DFT results

ordered Ge0.25Si0.75 [P3m1], B-for-Si substitution (site 3 of 6), sublattice concentration 1/24 | MS0 | theoretical width of the largest electronic gap close to EF: 0.891 eV | theoretical E_LUMO − E_HOMO: 0.000 eV
ordered Sn0.125Si0.875C [Fmm2], P-for-C substitution (site 2 of 4), 6.25% P substitution | SG4 | theoretical width of the largest electronic gap close to EF: 0.795 eV | theoretical E_LUMO − E_HOMO: 0.000 eV
As1 Ba1 H1 Mg1 [P3m1], S-for-As substitution, sublattice concentration 1/9 | TASK | theoretical width of the largest electronic gap close to EF: 2.897 eV | theoretical E_LUMO − E_HOMO: 0.000 eV
In3GaP4 [R3m], Tl substituting for In (site 2 of 6), 1 in 18 | N12 | theoretical width of the largest electronic gap close to EF: 0.613 eV | theoretical E_LUMO − E_HOMO: 0.613 eV; vs measured: In0.75Ga0.25P (P63mc): band gap 1.6 eV (nanostructure, 10 K, photoluminescence assigned to band-to-band emission)
Ac2 Mg1 Ni1 O6 [Fm-3m], N-for-O substitution, sublattice concentration 1/24 | r²SCAN (remark: doubtful) | theoretical width of the largest electronic gap close to EF: 0.695 eV
Cu3V2O8 [P21/c], Ta substituting for V, 1 in 4 | HSE06 (remark: not the ground state) | theoretical width of the largest electronic gap close to EF: 2.756 eV | theoretical E_LUMO − E_HOMO: 2.756 eV | total magnetic moment per cell: 6 Bohr magnetons | largest on-site spin moment: 0.750 Bohr magnetons; vs measured: undoped Cu3V2O8 (phase not stated): band gap 2.0 eV (indirect)
LiFeSiO4 [Pc], neutral O vacancy (site 3 of 4), 28-atom cell | WC (remark: doubtful) | theoretical width of the largest electronic gap close to EF: 0.974 eV
CsMnBiCl6 [P312] | HSE06+SOC | theoretical width of the largest electronic gap close to EF: 3.751 eV | theoretical E_LUMO − E_HOMO: 3.751 eV | largest on-site spin moment: 4.557 Bohr magnetons | largest magnitude of the atomic orbital moment μL: 0.001 Bohr magnetons